First-principles data

## Fe4Pd3Pt2 in Imm2
MACE-MPA-0 (machine-learned potential) results
average volume per atom: 14.3 Å3/atom

## BaOsGeO6 in P-31m
HSE06 results
calculated band gap: 0.00 eV

## CdClI in C2/m
vdW-DF2 results
calculated direct band gap: 1.995 eV

## C24H20O4 in P2_1/c
r2SCAN+D3(BJ) results
frequency of the lowest Γ-point optical mode (negative values denote imaginary frequencies): 37.32 1/cm

## Sn in Pm-3m
SevenNet-0 (machine-learned potential) results
average volume per atom: 29.5 Å3/atom
experimental value: Sn (I41/amd): volume = 27.05 Å³/atom (diffraction)

## Bi2Si2O7 in C2/m, +1% biaxial strain in the (001) plane, other dimensions held
PBEsol results
calculated direct band gap: 2.302 eV

## B4NP2As in P3m1
GFN1-xTB (tight binding) results
remark: without LO-TO splitting
highest phonon wavenumber at q = 0 (without LO–TO splitting): 897 1/cm

## Fe2Pd2Ni3 in C2/m
PET-OMat-S (machine-learned potential) results
frequency of the lowest Γ-point optical mode (negative values denote imaginary frequencies): 122.1 1/cm

## Ti2Ir2Co2ZnAl in P-4m2
r2SCAN+rVV10 results
average volume per atom: 13.2 Å3/atom

## Mg2HfPb in P4/mmm, +4.5% shear strain between [100] and [001]
r2SCAN results
calculated band gap: 0.00 eV

## GeCl3 in R-3, at 3 GPa
r2SCAN+D3(BJ) results
median of the optical transition energies: 9.103 eV

## BaBe2MgB2O6F2 in P-3
PBEsol results
formation enthalpy: -2.99 eV per atom

## Fe3Ge in Fm-3m, +1.5% uniaxial strain along [111], other dimensions held
MS2 results
density of states within about 0.2 eV of the Fermi energy: 0.811 states/eV per atom
average electron speed at the Fermi level: 3.371 10⁵ m/s
spin polarisation in the vicinity of the Fermi level: -30.66 %
max. atomic spin moment m_s: 2.430 μB
strain energy E_s: 2.494 meV/atom
uniaxial stress (+ tensile, − compressive): 1.687 GPa
experimental value: unstrained Fe3Ge (Pm-3m): ordered moment = 2.2 μB (for Fe, magnetization and Mossbauer spectroscopy)

## KNa4Cl5 in Immm
PET-OMAD-S+D3(BJ) (machine-learned potential) results
formation enthalpy: -1.96 eV per atom

## Ti3CrCN in Amm2, spins up-up-down
LDA results
net spin moment: 0.01 μB per atom

## Co8Ni in I4/mmm
MACE-MPA-0 (machine-learned potential) results
remark: without LO-TO splitting
highest phonon wavenumber at q = 0 (without LO–TO splitting): 233 1/cm

## W2ZrS2Se4 in P3m1
rev-vdW-DF2 results
density of states within about 0.2 eV of the Fermi energy: 0.186 states/eV per atom

## Ti2SiGeO8 in I-4m2
HSE06 results
calculated band gap: 4.42 eV

## MoPd3 in Pm-3m
r2SCAN results
net spin moment: 0.00 μB per atom

## Hg2Mg5S4Se3 in R3m, +3% biaxial strain in the (11-20) plane
PBEsol results
strain energy E_s: 10.43 meV/atom
average in-plane normal stress (+ tensile, − compressive): 2.330 GPa

## In3B4N6As in R3m
PBEsol results
average volume per atom: 11.0 Å3/atom

## K2BaMnV2O8 in P-3m1, -2% biaxial strain in the (11-20) plane
PBEsol+U results
net spin moment: 0.36 μB per atom

## Li6AsSb in P-6m2
WC results
orientationally averaged effective hole mass (harmonic average): 0.395 m0
Hill-averaged shear modulus G_H: 27.48 GPa
Young's modulus (Voigt–Reuss–Hill average): 64.04 GPa
c11: 80.24 GPa
c12: 17.07 GPa

## Ni3Au in P63/mmc
HSE06 results
remark: doubtful
formation enthalpy: -0.10 eV per atom

## Ga2Al2N3P in Cm
LDA results
average volume per atom: 12.7 Å3/atom

## AlB2As3 in P63mc
PBEsol results
average volume per atom: 16.5 Å3/atom

## SrCuGa in P63/mmc
PBEsol results
formation enthalpy: -0.24 eV per atom

## Cs2NaSbClF5 in I4mm
PET-OMat-S+D3(BJ) (machine-learned potential) results
bulk elastic modulus: 29 GPa

## Al3BAs3Sb in Amm2
HSE06 results
lattice parameter along the a axis: 3.927 Å
cell length b: 7.878 Å
length of lattice vector c: 11.26 Å
mass per unit volume: 4.180 g/cm³
avg. NN distance r_NN: 2.299 Å
shortest Sb–X distance (X in the first shell): 2.359 Å

## SbTaO4 in Cmc2_1
LDA results
remark: doubtful: it includes the strain energy of another functional's geometry
formation enthalpy: -2.61 eV per atom

## ilmenite-type ZnGeO3 in R-3, -0.75% biaxial strain in the (11-20) plane
PET-MAD-S 1.6 (machine-learned potential) results
average volume per atom: 9.8 Å3/atom

## BaHSeI in P6_3mc, on the lattice of BaHSI
LAK results
conduction-band effective mass: 0.73 m0